## In2PSb, thin film exposing the (11-20) face, t_film ≈ 9 Å, surface ∥ parent {110}_cubic
rVV10 results
ionisation energy: 4.92 eV

## spinel MgGa2O4 (Fd-3m)
PBEsol results
average volume per atom: 10.6 Å³/atom

## Y6GaBCPb (#99)
PET-OMAD-S (machine-learned potential) results
heat of formation: -0.48 eV atom⁻¹

## fluorite-type PtAl2 (Fm-3m), (111) surface, 6.8 Å film
PBE results
remark: doubtful: it includes the strain energy of another functional's geometry
surface energy per unit area: 1.25 J/m^2

## K3NaSe2O6 (P-3)
SevenNet-l3i5 (machine-learned potential) results
K0: 28 GPa

## SmPd2Ga2 (I4/mmm), (100) surface, 4.1 Å film
LDA results
work function Φ: 4.13 eV

## sodium copper chloride (NaCuCl2) (#156)
HSE06 results
computed VBM–CBM gap: 2.81 eV

## titanium nickel germanide (TiNiGe) (#62), (010) surface, 5.6 Å slab
PBE results
remark: doubtful: it includes the strain energy of another functional's geometry
surface energy per unit area: 2.23 J/m^2

## TaSiC2 (R3m), P substituting for C (next to 3 Si and 1 Ta), 1 in 14
PBE results
lattice constant a: 3.238 Å
lattice parameter c: 16.95 Å
mean distance between the dopant and its 4 nearest neighbours: 2.308 Å
ΔV_atom/V_atom: 3.158 %

## TiHfS2Se2 (#6), 2D sheet, number of layers: 2
LDA (VWN) results
remark: doubtful
DOS within ~0.2 eV of EF: 0.138 states/eV per atom

## GeSb2Se4, neutral antisite germanium on the antimony sublattice (Ge_Sb) (site 2 of 2) in a sheet, supercell size: 28 atoms
HSE06 results
highest spin magnetic moment among all atomic sites: 0.133 μ_B

## cadmium mercury sulfide (CdHgS2) (#31), (110) surface, 14.6 Å slab
PBE results
ionisation energy: 5.76 eV

## SiGe3N4O2 (P1)
LDA results
K0: 90 GPa

## MoHfN2O2(110) (#12), 3.7 Å slab
HSE06@PBE results
remark: doubtful: the cells may differ in a second way, such as a distortion that only some of them made, so their differences needn't come from the stated change
computed VBM–CBM gap: 2.85 eV

## Ge3Si7 (Cm), Ga substituting for Si (site 5 of 7), 1 in 21
PBEsol results
remark: doubtful
substitutional energy: 0.37 eV

## Al2Ti2CN(010) (#44), 6.2 Å slab
PBEsol results
surface energy per unit area: 1.37 J/m^2

## wurtzite CdTe(11-20) (#186), 4.7 Å slab
HSE06@PBE results
computed VBM–CBM gap: 2.88 eV
experiment: CdTe (wurtzite, P63mc): band gap = 1.53 eV (nanostructure, micro-photoluminescence)

## rhenium molybdenum oxide (Re3MoO12) (#123), neutral vacancy on the oxygen sublattice (V_O) (site 1 of 4), supercell size: 32 atoms
AM05 results
DOS within ~0.4 eV of EF: 0.274 states/eV per atom

## Fe-Co compound Fe9Co7 (#221), ruthenium dopant on an iron site (Ru_Fe) (next to 8 Fe), 11.1% Ru doping
PBE results
DOS within ~0.4 eV of EF: 0.784 states/eV per atom
spin polarisation of the electronic states near the Fermi level: -39.01 %
total spin magnetic moment of the cell: 35.03 μ_B
highest spin magnetic moment among all atomic sites: 2.759 μ_B

## tungsten molybdenum carbide (WMoC) (#14), (001) surface, 6.0 Å slab
PBEsol results
work function Φ: 4.35 eV

## gallium antimonide (GaSb), (110) surface, 13.0 Å slab
PBEsol results
surface energy per unit area: 0.56 J/m^2

## MoWS3O (#38)
PBE results
remark: doubtful: it includes the strain energy of another functional's geometry
formation energy referenced to the Cmmm phases of WMoO4 and WMoS4: 100.3 meV per atom

## CsRbSnI6 (F-43m), neutral Cs-on-Rb antisite, 36-atom cell, from the pure elements
PBE results
remark: doubtful: it includes the strain energy of another functional's geometry
energy of formation: -0.34 eV

## Al-Cu compound AlCu (#2), neutral vacancy on the aluminum sublattice (V_Al) (next to 6 Al and 6 Cu), supercell size: 30 atoms
LAK results
DOS within ~0.4 eV of EF: 0.224 states/eV per atom